First-principles data

PaCuSi [P63/mmc] by r²SCAN => mass density 9.79 g/cm3, formation energy with respect to competing phases -39 meV/atom, E_coh 5.45 eV/atom, DOS at the Fermi level 0.42 per eV per atom
TiBeSi [Pnma] by r²SCAN => mass density 3.83 g/cm3, formation energy with respect to competing phases -37 meV/atom, E_coh 4.97 eV/atom, DOS at the Fermi level 0.28 per eV per atom
KBTeO5 [Pna21] by r²SCAN => shear modulus μ 89 GPa, Young's modulus (Y) 216 GPa
MgCdZn2S4 [Pmm2] by r²SCAN => magnetic moment per atom 0.00 μB/atom
MgTe (magnesium telluride) [F-43m] by HSE => calculated minimum direct band gap 3.33 eV, calculated SOC-corrected band gap 3.04 eV [lab value: band gap = 3.6 eV, band gap = 3.67 eV (2 K)]
P4S7 (tetraphosphorus heptasulfide) [P21/c] by r²SCAN => high-frequency dielectric constant ε∞ (r2SCAN) 4.85
Na8Au2Te5Cl30 [P-1] by r2SCAN+rVV10 => compression modulus 12 GPa
InGa2AlO6 [C2/c] by r2SCAN+rVV10 => effective mass of electrons 0.29 m₀
Na6O(SO4)2 (331) [Fm-3m] by r2SCAN+rVV10 => surface energy γ 0.50 J/m2
MgInSnAs3 (010) [Imm2] by r2SCAN+rVV10 => surface energy γ 0.77 J/m2
ZnGa3Ge2As3Te [P-3m1] by r2SCAN+rVV10 => magnetic moment per atom 0.00 μB/atom
Li20Al4H7F25 [R3] by r²SCAN => volume 9.5 A^3/atom
V4Os [P42/m] by r²SCAN => magnetic moment per atom 0.00 μB/atom
La2NiGeO6 [P21/c] by r2SCAN+U => mass density 7.11 g/cm3, formation energy with respect to competing phases -4 meV/atom
Na8Ta2WSe12 [Cc] by HSE => calculated energy band gap 1.90 eV
KXe34Cl [P-6m2], (11-20) surface by r2SCAN+rVV10 => surface energy γ 0.09 J/m2